First-principles data

HSE06 run on magnesite (magnesium carbonate) (R-3c) finished: atomic volume = 9 Å^3/atom; vs measured: volume 9.32 Å³/atom (diffraction)
r2SCAN+rVV10 run on triclinic Ga5GeSb3Te (P1) finished: formation enthalpy = -0.2 eV atom⁻¹